Calculated properties

Pd2Te3S (P63mc) by r2SCAN+rVV10 => net magnetic moment μ 0.00 Bohr magnetons per atom
(As4SeS2)(As4S3)2 (P-1) by r2SCAN+D4 => net magnetic moment μ 0.00 Bohr magnetons per atom
NaTaTe2 (#11), (10-1) face by r2SCAN+rVV10 => WF 4.09 eV
wurtzite-derived β-CuGaO2 by DFT-HSE06 => theoretical energy gap 1.55 eV; vs measured: band gap 1.47 eV (powder, diffuse reflectance absorption edge)
β-Zn(OH)Cl by r2SCAN+rVV10 => bulk modulus B 50 GPa
InAsP6 (#160) by r2SCAN+rVV10 => ΔHf -0.02 eV per atom
Zn2SiO4 (#122) by r2SCAN+rVV10 => density ρ 4.71 g/cm^3, formation energy with respect to competing phases 5 meV atom⁻¹, energy of cohesion 5.08 eV per atom; vs measured: Zn2SiO4 (willemite, R-3): density 3.9 g/cm³
TlCd15Be4S20 (#1) by r2SCANh => ΔHf -0.85 eV per atom
IrPd21Ge8Te6 (#8), (001) face by PET-MAD, on structures that it relaxed and DFT didn't (remark: on the first side of (001), nearest to Ir) => H2 dissociation barrier starting from the gas-phase molecule, with energies and relaxed structures from a machine-learned interatomic potential 0.33 eV, transition-state energy for H2 dissociation (MLIP energies and geometries) 0.33 eV
W12FeAl (#65) by DFT-r2SCAN => modulus of rigidity 132 GPa, Young's modulus 343 GPa
Si33C31 (Pm) by DFT-r2SCAN => V/N 10.6 A^3/atom
NaSc6N2 (P-3m1) by DFT-PBEsol => ΔHf -0.89 eV per atom
MnPd15S16 (#12) by DFT-r2SCAN (remark: the magnetic order is undecided) => largest atom-resolved magnetic moment 3.78 μ_B, magnetic polarization J 0.09 T, unsigned degree of spin polarisation at EF 5 %, FM stabilisation energy against the most favourable competing order 2 meV per magnetic atom
Rb3Cr7O12 (#12) by DFT-r2SCAN => modulus of rigidity 71 GPa, Young's modulus 178 GPa
CaLaAlSiN4 (#29) by PBEsol ΔSCF, scaled to measurement => predicted lowest Ce³⁺ 4f → 5d excitation energy 2.44 eV
Zr4W3Mo3Re2 (#187), (11-22) face by DFT-r2SCAN => surface energy 2.95 J m⁻²
rutile VO2 (#136), face: (0 0 1) by DFT-r2SCAN => {001} Wulff area fraction 0.0 %
SrCaHf2O6 (#146) by DD-RSH-CAM with spin-orbit coupling => theoretical Eg^dir − Eg (DD-RSH-CAM) 0.03 eV
Fe7Co (#229), (310) face by DFT-r2SCAN => surface energy 2.59 J m⁻²
K3ZnW2O9 (#67) by r2SCAN+U => ΔHf -1.98 eV per atom
ScCr6Te8 (#164), H_i by r2SCAN+rVV10 => E_bind (single H interstitial) -1.04 eV, lattice volume expansion due to a single hydrogen interstitial -0.5 Å3, change in total magnetization of the cell upon insertion of one H atom -1 μ_B
Al8C3N4 (#166), (0001) face by DFT-r2SCAN => surface energy 1.13 J m⁻²
Cs3P7 (#8) by DFT-HSE06 => theoretical energy gap 2.91 eV
Ca2ErTaO6 (#14) by DFT-r2SCAN => density ρ 6.75 g/cm^3, formation energy with respect to competing phases -5 meV atom⁻¹
LiY2CuSe4 (#31) by DFT-r2SCAN => density ρ 4.86 g/cm^3, formation energy with respect to competing phases 32 meV atom⁻¹, energy of cohesion 4.64 eV per atom
Gd3Lu5Sc2H10O10 (#115) by DFT-HSE06 => largest atom-resolved magnetic moment 6.84 μ_B, magnetic polarization J 0.00 T, FM stabilisation energy against the most favourable competing order -1 meV per magnetic atom
Cu4Si4As4SeS3 (#6) by DFT-HSE06 => theoretical energy gap 1.18 eV
CsAlSi3P4 (P21/m), (001) surface by band alignment in G0W0 (on r2SCAN's bands) => E_vac − E_VBM at the G0W0 level 2.35 eV, E_vac − E_CBM (G0W0, most stable face) -0.09 eV
LiZr3Au2N (Fd-3m) by DFT-r2SCAN => weighted surface energy of the Wulff shape 1.42 J m⁻², percentage area of the main crystallographic form in the equilibrium habit 69 %, flatness of the Wulff construction 1, crystal elongation from the Wulff construction 1, Wadell sphericity of the Wulff polyhedron 0.93, formation energy of a 5 nm nanoparticle -0.746 eV per atom
Bi2MgTe4 (C2/m) by r2SCAN+rVV10 => V/N 33.2 A^3/atom
W17Mo3S38 (#44), (010) face, slab: large by the study of adsorption in HSE06+D4 (starting from r2SCAN+rVV10's structures) => HSE06-D4 adsorption energy of CO -1.46 eV
PrIr2B2 (#70), (111) face by RPBE => RPBE-calculated nitrogen adsorption energy ΔE_N* -1.04 eV